DFT results

DFT-r2SCAN run on pyrochlore indium germanate finished: lattice constant a = 9.755 Å, density = 6.969 g/cm³, mean distance to the nearest neighbour = 1.949 Å, shortest distance from In to its first shell of neighbours = 2.112 Å, longest distance from In to its first shell of neighbours = 2.112 Å
DFT-PBE run on BiSbTe₃, nanosheet finished: hole mass (harmonic mean over directions) = 0.521 m_e
DFT-PBE run on cubic vanadium nitride finished: volume = 9 Å³/atom; vs measured: volume = 8.77 Å³/atom (diffraction)
DFT-PBEsol run on rhombohedral InAlO₃ (R3c, #161) finished: volume = 10 Å³/atom
GLLB-SC run on hexagonal Sc₂GaAlO₆ (P-6m2, #187) finished: calculated band gap = 6.0 eV
TPSS run on trigonal Pt₂In₃ (P-3m1, #164) finished: density of states within about 0.2 eV of the Fermi level = 0.250 states/eV per atom
WC run on FeNiCdPb (P4mm) finished: net magnetic moment = 0.7 μB/atom
HSE06@PBE run on MoSSe, nanosheet (remark: doubtful) finished: electron affinity = 3.3 eV
DFT (LDA) run on Fe2CoPdNi4 (Pmmm) (remark: doubtful: it includes the strain energy of another functional's geometry) finished: formation energy = 0.0 eV/atom
DFT-PBEsol run on orthorhombic AgAu₂ (Immm, #71) finished: volume = 17 Å³/atom
DFT-r2SCAN run on orthorhombic KCu₂NbSe₄ (Ama2, #40), (001) in-plane biaxial strain of -2.4%, no out-of-plane cell relaxation (remark: doubtful) finished: mean electron effective mass = 1.44 m_e
DFT (LDA) run on cubic yttrium monochloride (YCl) (Pm-3m, #221) finished: density of states within about 0.2 eV of the Fermi level = 0.435 states/eV per atom, mean Fermi velocity = 7.281 10⁵ m/s, energy relative to the R-3m structure = 345.9 meV/atom
DFT-PBEsol run on ScInAl2O6 (R3), -1% biaxial strain in the (0001) plane finished: mean electron effective mass = 0.42 m_e
PET-OMat-S (machine-learned potential) run on monoclinic TiNb₄CN₄ (C2/m, #12), uniaxial [100] strain of +1% finished: energy relative to the unstrained cell = 0.934 meV/atom, uniaxial stress, positive in tension = 2.673 GPa
DFT-PBE run on Sr2HfRuO6 (I4/m) finished: lattice constant a = 5.687 Å, lattice constant c = 8.127 Å, density = 6.960 g/cm³, mean distance to the nearest neighbour = 2.137 Å
DFT-PBE run on rhombohedral SnGeS₂ (R-3m, #166), fixed SnGeSe₂ cell (remark: doubtful: the gap is so narrow that the bands may be crossed or inverted) finished: calculated band gap = 0.1 eV